Calculated properties

| formula | symmetry | expt. | functional | volume [Å³ per atom] |
|---|---|---|---|---|
| kagome metal CsTi3Bi5 | - | - | GGA-PBEsol | 29.9 |
| PbO | Pmn21 | PbO (P4/nmm): volume 19.63 Å³/atom (78 K, diffraction) | HSE06+D3 | 18.1 |
| CsGeIBr2 | P4/mmm | - | r²SCAN+rVV10 | 35.6 |
| Zr3Co4NiB2 | P4/mbm | - | r²SCAN | 12.6 |